First-principles data

Crystal & Space group & Case & Functional & Remark & Volume per atom [Å³ per atom] & experimental value \\
\hline
SrMgAg2In2 & P-3m1 & - & GGA-PBEsol & - & 24.1 & - \\
monoclinic O2 V1 & C2/m & - & HISS & - & 10.2 & O2 V1 (P21/c): volume 9.84 Å³/atom (diffraction) \\
monoclinic C$_{7}$H$_{3}$BrN$_{4}$ & P2$_{1}$ & under 1.5 GPa & rVV10 & doubtful: the cell isn't fully relaxed & 11.3 & - \\
orthorhombic Al2 Co1 Ir2 Ti2 V1 & I222 & - & r²SCAN & - & 14.0 & - \\